wolframite-type ScTaO4 (space group P2/c), Br substituting for O (next to 2 Sc and 1 Ta), 1 in 16 | hybrid DFT (HSE06) | calculated widest gap near the Fermi level 3.014 eV | calculated gap between filled and empty levels 1.637 eV | net spin moment of the cell 1 μB
ordered Ga0.4Al0.6P0.8Sb0.2 (space group Imm2, No. 44) | DD-r²SCANH+SOC | calculated widest gap near the Fermi level 1.468 eV | calculated gap between filled and empty levels 1.468 eV
ordered Sn0.0625Si0.4375Ge0.5 (space group Pmm2, No. 25) | hybrid DFT (HSE06) | calculated widest gap near the Fermi level 0.859 eV | calculated gap between filled and empty levels 0.859 eV
Zn4Cd2SeTe5 (space group P1, No. 1) | PBEsol+D3(BJ) | calculated widest gap near the Fermi level 0.445 eV | calculated gap between filled and empty levels 0.445 eV
Al3B2P4As (space group Cm, No. 8) | B3LYP | calculated widest gap near the Fermi level 2.048 eV | calculated gap between filled and empty levels 2.048 eV
GaBNP, Ge dopant on a Ga site (GeGa) in a sheet, 1 in every 8 substituted | hybrid DFT (HSE06) | calculated widest gap near the Fermi level 1.973 eV | calculated gap between filled and empty levels 0.000 eV
Bi2OS2 (space group Cmc21), neutral Bi vacancy (4-fold site), 30-atom cell | r²SCAN+SOC | calculated widest gap near the Fermi level 1.262 eV | calculated gap between filled and empty levels 0.000 eV [measured: Bi2OS2 (P4/nmm): optical gap 0.99 eV (from a Tauc plot that assumes a direct transition, at an unstated temperature, by diffuse reflectance, on a powder)]
AgLaBaS3 (space group Cmcm, No. 63), Sb dopant on a S site (SbS) (5-fold site), 1 in every 18 substituted | hybrid DFT (HSE06) (remark: doubtful) | calculated widest gap near the Fermi level 1.138 eV
Al4CN2O (space group I-42m, No. 121), neutral C-on-N antisite (CN), supercell size: 40 atoms | DD-RSH-CAM (remark: doubtful) | calculated widest gap near the Fermi level 1.962 eV
TiGeTe4 (space group Cmc2_1, No. 36) | r²SCAN+D3(BJ)-ATM | calculated widest gap near the Fermi level 0.353 eV | calculated gap between filled and empty levels 0.353 eV
Zn5Mg2S7 (space group R3m, No. 160), Cd dopant on a Zn site (CdZn) (site 5 of 5), 1 in every 15 substituted | HISS+SOC | calculated widest gap near the Fermi level 3.868 eV | calculated gap between filled and empty levels 3.868 eV
chalcopyrite CdSnP2 (space group I-42d), As substituting for P, 1 in 16 | LC-ωPBE | calculated widest gap near the Fermi level 5.946 eV | calculated gap between filled and empty levels 5.946 eV [measured: undoped CdSnP2 (chalcopyrite, I-42d): band gap 1.17 eV (298 K, direct)]
PbLiRbCl6 (space group P312, No. 149), neutral Cl self-interstitial (Cl_i), supercell size: 27 atoms | hybrid DFT (HSE06) | calculated widest gap near the Fermi level 2.967 eV | calculated gap between filled and empty levels 0.953 eV | net spin moment of the cell 1 μB | largest spin moment on one atom 0.230 μB
SnPbS2 (space group R-3m, No. 166) | B3LYP | calculated widest gap near the Fermi level 0.782 eV | calculated gap between filled and empty levels 0.782 eV [measured: SnPbS2 (Pnma): optical gap 1.05 eV]
post-perovskite magnesium metagermanate, Ru dopant on a Ge site (RuGe), 1 in every 6 substituted | LDA+U (remark: doubtful) | calculated widest gap near the Fermi level 1.210 eV [measured: undoped MgGeO3 (Pbca): optical gap 5.68 eV (polycrystal, 295 K, diffuse reflectance)]
AcFBrI, freestanding sheet | hybrid DFT (HSE06) | calculated widest gap near the Fermi level 4.722 eV | calculated gap between filled and empty levels 4.722 eV
ZnHg2S3 (space group C2, No. 5), Au dopant on a Hg site (AuHg), 1 in every 8 substituted | AM05 | calculated widest gap near the Fermi level 1.026 eV | calculated gap between filled and empty levels 0.000 eV
BGO (space group I-43d, No. 220), Pd dopant on a Ge site (PdGe), 1 in every 6 substituted | DD-r²SCANH (remark: doubtful) | calculated widest gap near the Fermi level 2.368 eV [measured: undoped Bi4Ge3O12 (eulytite, I-43d): band gap 4.1 eV (298 K, approximate)]
ordered Ga0.625Al0.375Sb (space group Cm, No. 8), Se dopant on a Sb site (SeSb) (site 2 of 8), 1 in every 24 substituted | hybrid DFT (HSE06) | calculated widest gap near the Fermi level 0.364 eV | calculated gap between filled and empty levels 0.000 eV
ilmenite nickel titanium oxide (space group R-3, No. 148) | hybrid DFT (HSE06) (remark: not the ground state) | calculated widest gap near the Fermi level 3.939 eV | calculated gap between filled and empty levels 3.939 eV | largest spin moment on one atom 1.713 μB [measured: ordered moment 2.25 μB (powder, for Ni, neutron diffraction)]
LuLiS2 (space group R-3m, No. 166), N dopant on a S site (NS), 1 in every 14 substituted | r²SCAN+D4 | calculated widest gap near the Fermi level 2.591 eV | calculated gap between filled and empty levels 0.000 eV
Cd2ZnSSe2 (space group Pm) | DD-r²SCANH | calculated widest gap near the Fermi level 2.117 eV | calculated gap between filled and empty levels 2.117 eV
ordered inverse spinel dimagnesium titanate, Mn dopant on a Ti site (MnTi), 1 in every 4 substituted | HSE12 | calculated widest gap near the Fermi level 4.608 eV | calculated gap between filled and empty levels 4.608 eV | net spin moment of the cell 3 μB | largest spin moment on one atom 3.031 μB
ordered Hg0.375Zn0.625S (space group Pm, No. 6), neutral S vacancy (VS) (site 2 of 8), supercell size: 32 atoms | DD-RSH-CAM | calculated widest gap near the Fermi level 2.440 eV | calculated gap between filled and empty levels 2.440 eV